Simulation summary

formula & symmetry & case & theory & remark & result & expt. \\
\hline
monoclinic LaScCo$_{2}$C$_{2}$ & P2$_{1}$ & - & DFT (PBEsol) & - & net moment 0.00 μB per atom & - \\
tetragonal SrCrSb & P4/nmm & - & r²SCAN+rVV10 & - & density 5.32 g/cm³; energy above competing phases 79 meV/atom; cohesive energy 3.52 eV/atom & - \\
Th2SbON & P3m1 & - & r²SCAN+rVV10 & - & shear modulus 66 GPa; Young's modulus 168 GPa & - \\
(100)-oriented YMn4C4 surface & I4/m, tetragonal & - & r2SCAN meta-GGA & - & work function 2.81 eV & - \\
TiRuTeO7 & P21 & - & r²SCAN+rVV10 & - & net moment 0.00 μB per atom & - \\
(010)-oriented orthorhombic Li$_{5}$MgSbTe$_{2}$ surface & Imm2 & - & r²SCAN+rVV10 & - & surface energy 0.38 J/m² & - \\
orthorhombic LaZnSiSb & Cmm2 & - & r²SCAN+rVV10 & - & theoretical band gap 0.00 eV & - \\
Na2BeO2 & Ibam & compare: mixture & PBEsol against the same mixture relaxed again & - & energy in PBEsol above the mixture of its competing phases -14 meV per atom & - \\
hexagonal Nb$_{3}$SbS$_{6}$ & P6$_{3}$/mcm & - & r²SCAN+rVV10 & - & theoretical band gap 0.00 eV & - \\
monoclinic scandium oxide & C2/m & - & the learned potential PET-MAD, at its own relaxed structure and not DFT's & - & volume in a learned potential, at its own relaxed structure 12.03 Å³ per atom; formation energy in a learned potential, at its own relaxed structures -3.800 eV per atom; energy above rivals in a learned potential, at its own relaxed structures 78 meV per atom & Sc2O3 (Ia-3): volume = 11.89 Å³/atom (296 K, diffraction), formation enthalpy = -1906.7 kJ/mol (298 K) \\
CsFeSiO4 & Pmc21 & temperature: 300 & Boltzmann equation in PET-OMat, on a structure that the potential relaxed and DFT didn't & without scattering by spins & lattice thermal conductivity along b at 300 K by the Boltzmann equation in a learned potential 0.97 W/(m K); lattice thermal conductivity along c at 300 K by the Boltzmann equation in a learned potential 2.46 W/(m K) & - \\
triclinic Cu$_{2}$CoSbO$_{5}$ & P-1 & - & r²SCAN+U+rVV10 & - & density 5.92 g/cm³; energy above competing phases 124 meV/atom & - \\